DFT results

Compound; Space group; System; Functional; Volume [Å³/atom]; measured
fluorite F2Mg; Fm-3m; -; PET-OMAD-S (machine-learned potential); 10.0; F2Mg (P42/mnm): volume 10.87 Å³/atom (diffraction)
hexagonal C2Y; P6/mmm; -; r2SCAN meta-GGA; 10.9; C2Y (I4/mmm): volume 13.95 Å³/atom (diffraction)
B1 CZr; -; under 20 GPa pressure; PET-MAD-S 1.6 (machine-learned potential); 12.1; CZr (Fm-3m) at ambient pressure: volume 12.98 Å³/atom (298 K, diffraction)
NaCl-type ITl; -; -; optB88-vdW; 43.1; ITl (Pm-3m): volume 36.99 Å³/atom (diffraction)